[rVV10] CdGe₂SnO₅ in P3m1: mass per unit volume = 5.585 g/cm3, average nearest-neighbour interatomic distance = 2.133 Å, lattice parameter a = 3.361 Å
[PBE+D3(BJ)] ordered ZrS₁.₅Se₀.₅ in P3m1: mass per unit volume = 4.367 g/cm3, average nearest-neighbour interatomic distance = 2.574 Å, lattice parameter a = 3.661 Å, lattice parameter c = 11.71 Å, mean bond length between the Zr site and its 6 nearest neighbours = 2.586 Å
[r2SCAN meta-GGA] Mg₃SeTe₂ in P3m1: mass per unit volume = 3.625 g/cm3, average nearest-neighbour interatomic distance = 2.679 Å, lattice parameter a = 4.452 Å, lattice parameter c = 21.73 Å, mean bond length between the Mg site and its 4 nearest neighbours = 2.726 Å
[DFT (PBEsol)] ZnSr₂N₂ in I4/mmm: mass per unit volume = 4.794 g/cm3, average nearest-neighbour interatomic distance = 2.102 Å, lattice parameter a = 3.826 Å, lattice parameter c = 12.71 Å, mean bond length between the Sr site and its 5 nearest neighbours = 2.673 Å [measured: a = 3.857, c = 12.935 Å (diffraction)]
[DFT (PBE)] Zn₅Mg₂S₆Se in R3m: mass per unit volume = 3.576 g/cm3, average nearest-neighbour interatomic distance = 2.385 Å, lattice parameter a = 3.922 Å, lattice parameter c = 67.65 Å, mean bond length between the Mg site and its 4 nearest neighbours = 2.464 Å
[DFT (PBEsol)] parascandolaite (potassium trifluoromagnesate), uniaxially strained by +3% along [110]: mass per unit volume = 3.110 g/cm3, average nearest-neighbour interatomic distance = 2.158 Å, min. K–1NN distance = 2.797 Å, longest K–X distance (X = first-shell neighbor) = 2.902 Å, mean lateral strain ε_lat = -0.674 % [measured: unstrained KMgF3 (perovskite, Pm-3m): density 3.15 g/cm³]
[DFT (PBE)] ordered PtGe₀.₅Si₀.₅ in P2₁/m: mass per unit volume = 12.60 g/cm3, average nearest-neighbour interatomic distance = 2.463 Å, lattice parameter a = 5.737 Å, b lattice parameter = 3.683 Å, lattice parameter c = 6.121 Å, conventional-cell β = 90.29 °
[r2SCAN meta-GGA] CdSiO₃ (cadmium metasilicate) in C2/m: mass per unit volume = 5.837 g/cm3, average nearest-neighbour interatomic distance = 1.808 Å, lattice parameter a = 11.61 Å, b lattice parameter = 2.871 Å, lattice parameter c = 6.711 Å, conventional-cell β = 106.5 ° [measured: CdSiO3 (orthorhombic): density 4.93 g/cm³ (298 K)]
[DFT (PBEsol)] Ba3SrZr2Nb2O12 in I4mm: mass per unit volume = 6.317 g/cm3, average nearest-neighbour interatomic distance = 2.208 Å, lattice parameter a = 5.818 Å, lattice parameter c = 16.46 Å, mean bond length between the Nb site and its 6 nearest neighbours = 2.041 Å
[DFT (PBE)] Heusler InAu₂Tb: mass per unit volume = 12.70 g/cm3, average nearest-neighbour interatomic distance = 3.049 Å, lattice parameter a = 7.042 Å, mean bond length between the Tb site and its 8 nearest neighbours = 3.049 Å [measured: a = 6.913 Å (Heusler type, 298 K, cubic cell doubled relative to CsCl cell)]
[r2SCAN meta-GGA] Ta₃Si₄C₅Ge₂ in Cm: mass per unit volume = 7.473 g/cm3, average nearest-neighbour interatomic distance = 2.016 Å, lattice parameter a = 12.51 Å, b lattice parameter = 3.053 Å, lattice parameter c = 10.01 Å, conventional-cell β = 90.08 °
[DFT (PBEsol)] NbScBa₂O₆ in P4/mmm: mass per unit volume = 6.122 g/cm3, average nearest-neighbour interatomic distance = 2.161 Å, lattice parameter a = 4.090 Å, lattice parameter c = 8.246 Å, mean bond length between the Sc site and its 6 nearest neighbours = 2.092 Å
[r2SCAN+D3(BJ)] InB2N2P in P3m1: mass per unit volume = 5.337 g/cm3, average nearest-neighbour interatomic distance = 1.787 Å, lattice parameter a = 2.658 Å, lattice parameter c = 9.938 Å, average In-site bond length (first coordination sphere) = 2.261 Å
[r2SCAN meta-GGA] cubic lead hafnium oxide in Pm3̄m (remark: doubtful): mass per unit volume = 10.31 g/cm3, average nearest-neighbour interatomic distance = 2.230 Å, mean bond length between the Hf site and its 6 nearest neighbours = 2.059 Å
[DFT (PBE)] WNbCo6 in P-6m2: mass per unit volume = 11.15 g/cm3, average nearest-neighbour interatomic distance = 2.489 Å, lattice parameter a = 5.130 Å, lattice parameter c = 4.119 Å, mean bond length between the Nb site and its 12 nearest neighbours = 2.572 Å
[DFT (PBE)] LiOsSn2O6 in Fm-3m: mass per unit volume = 7.166 g/cm3, average nearest-neighbour interatomic distance = 2.092 Å, lattice parameter a = 7.893 Å, mean bond length between the Sn site and its 12 nearest neighbours = 2.792 Å